Simulation summary

wurtzite InAs [P6₃mc] | PET-OMat-S (machine-learned potential) | V/N 29.7 Å³ per atom [experiment: InAs (F-43m): volume 27.79 Å³/atom (diffraction)]
alpha′-Ag₃In [Pm3̄m] | GGA-PBE | density 9.582 g/cm³ | mean nearest-neighbor separation 2.995 Å | unit-cell parameter a 4.235 Å | shortest interatomic distance involving Ag 2.995 Å [experiment: a = 4.144 Å (diffraction)]
C2 Nb1 Sc1 [R3̄m] | SevenNet-0 (machine-learned potential) | V/N 12.2 Å³ per atom
ScHf5 [P-62m], at 2 GPa | GGA-PBE | volumetric strain -1.947 %
Ag2 Al2 Cu1 [R3m] | PET-OMat-S (machine-learned potential) | enthalpy of formation -0.03 eV per atom
HfZrS4 [P-3m1], -2.4% biaxial strain in the (0001) plane | PBE+D3(BJ) | effective mass of electrons 0.48 m₀
rhombohedral Sb [R-3m], -2.25% uniaxial strain along [1-100], other dimensions held | GGA-PBE | total energy per atom referenced to zero strain 4.815 meV atom⁻¹ | uniaxial stress (tension positive) -2.097 GPa
I1 Mg1 Sc1 Te2 [I4̄m2] | LDA | harmonic average of the effective mass of holes over crystal directions 0.900 m₀
Ir1 Nb1 S4, free-standing 2D crystal, same cell size and shape as TaNbS₄ | HSE | calculated Eg 0.90 eV
WC-type MoP | GGA-PBE | elastic stiffness coefficient c13 148.9 GPa | elastic stiffness coefficient c33 473.2 GPa | elastic stiffness coefficient c44 166.7 GPa | Hill-averaged Poisson ratio 0.243 | polycrystalline longitudinal sound velocity 7.388 km s⁻¹ | transverse elastic wave velocity in the polycrystal 4.302 km s⁻¹
Ni1 Pd1 Si1 [F4̄3m], same cell size and shape as PtPdSi | SCAN | D(E) averaged from about 0.2 eV below to about 0.2 eV above EF 0.555 states/eV per atom | average electron speed at the Fermi level 5.469 10⁵ m/s | near-EF spin polarization 15.60 % | largest local magnetic moment (spin contribution) 0.225 μ_B
Si3 Sn1 [P4̄m2] | GGA-PBE | density 3.527 g/cm³ | mean nearest-neighbor separation 2.455 Å | unit-cell parameter a 4.063 Å | lattice constant c 5.790 Å | Sn-site bond length averaged over the 4 nearest neighbours 2.581 Å
Hf1 Pt1 Ti1 [Pnma], at p = 10 GPa | r2SCAN+D3(BJ) | D(E) averaged from about 0.4 eV below to about 0.4 eV above EF 0.742 states/eV per atom
Co2 Fe1 Mn1 Ni4 [Pmm2], uniaxially strained by +1% along [001] | MEAM (force field) | V/N 11.3 Å³ per atom
Zr4Al3C6 [P63/mmc], -1.5% uniaxial strain along [0001] | GGA-PBEsol | calculated Eg 0.00 eV
Co1 Ru1 Si4 [R3̄m], at p = 6 GPa | r²SCAN | V/N 13.3 Å³ per atom